[CHGNet 0.3.0 (machine-learned potential)] titanium monosulfide (TiS) (P4/nmm, #129) (remark: doubtful: it relaxed to a cell whose proportions differ from the given one's by over 8%): atomic volume = 17.6 A^3/atom [lab value: TiS (R-3m): volume = 14.86 Å³/atom (diffraction)]